DFT results

[MACE-MPA-0 (machine-learned potential)] trigonal calcium bismuth oxide CaBi2O6 in P-31m, no. 162: volume per atom = 15 Å³/atom
[r²SCAN] tetragonal Ba2S2Te2Zr in I4/mmm, no. 139: volume per atom = 32 Å³/atom
[GGA-PBEsol] HfZr3GaSi in C2: volume per atom = 19 Å³/atom
[PET-OMAD-S (machine-learned potential)] orthorhombic Ta6W5Mo intermetallic in Immm, no. 71: volume per atom = 16 Å³/atom
[GGA-PBEsol] Nb2SC MAX phase in P63/mmc: volume per atom = 13 Å³/atom
[PET-MAD-S 1.6 (machine-learned potential)] trigonal MoO6RbTe in P312, no. 149: volume per atom = 17 Å³/atom
[PET-OMat-S (machine-learned potential)] orthorhombic lanthanum bismuth antimonide LaBi2Sb2 in Cmcm, no. 63: volume per atom = 31 Å³/atom
[GGA-PBEsol] Zn3In in Cmcm: volume per atom = 17 Å³/atom
[GGA-PBEsol] rhombohedral BaPt2CuGa4 intermetallic in R-3m, no. 166: volume per atom = 19 Å³/atom
[GGA-PBEsol] L10 manganese aluminum: volume per atom = 13 Å³/atom
[HISS] trigonal Sc6Ag5AuAl6 intermetallic in P3, no. 143: volume per atom = 19 Å³/atom
[r2SCAN+D3(BJ)+SOC] tetragonal Sc2Cu2In intermetallic in P4/mbm, no. 127: volume per atom = 18 Å³/atom
[SevenNet-l3i5 (machine-learned potential)] β-YF3-type gadolinium fluoride: volume per atom = 13 Å³/atom
[r²SCAN] TiMn4Al in F-43m: volume per atom = 12 Å³/atom
[r²SCAN] orthorhombic yttrium iridium germanide YIrGe in Pnma, no. 62: volume per atom = 19 Å³/atom
[r²SCAN] monoclinic In4PoRb4Te3 in Cm, no. 8: volume per atom = 40 Å³/atom
[GGA-PBEsol] monoclinic As2C2Nb3Ti3 in Cm, no. 8: volume per atom = 14 Å³/atom
[GGA-PBEsol] tetragonal barium nickel oxide Ba3Ni2O6 in I4/mmm, no. 139: volume per atom = 14 Å³/atom
[DFT-LDA] hexagonal ordered NaSe0.5S0.5 in P6_3mc, no. 186: volume per atom = 22 Å³/atom
[MACE-MPA-0 (machine-learned potential)] monoclinic Pt2Au3Ag2 intermetallic in C2/m, no. 12: volume per atom = 17 Å³/atom
[WC] zinc blende boron arsenide: volume per atom = 14 Å³/atom [experiment: volume = 13.63 Å³/atom (diffraction)]
[r²SCAN] Ag2CdSnS3Se in Cm: volume per atom = 25 Å³/atom
[PET-OMat-S (machine-learned potential)] tetragonal Ca2Cu3InSn4 intermetallic in P-4m2, no. 115: volume per atom = 23 Å³/atom
[GGA-PBEsol] orthorhombic ordered PbSnSeS0.5Te0.5 in Pmm2, no. 25: volume per atom = 28 Å³/atom